Simulation summary

PET-OMat-S+D3(BJ) (machine-learned potential) gives IS2 (C2/m) an atomic volume of 26 Å³/atom.

rev-vdW-DF2 gives O3S (P2_1/c) (-1% uniaxial strain along [001]) an atomic volume of 13 Å³/atom. In the lab, unstrained O3S (P21/c) shows a volume of 13.78 Å³/atom (diffraction).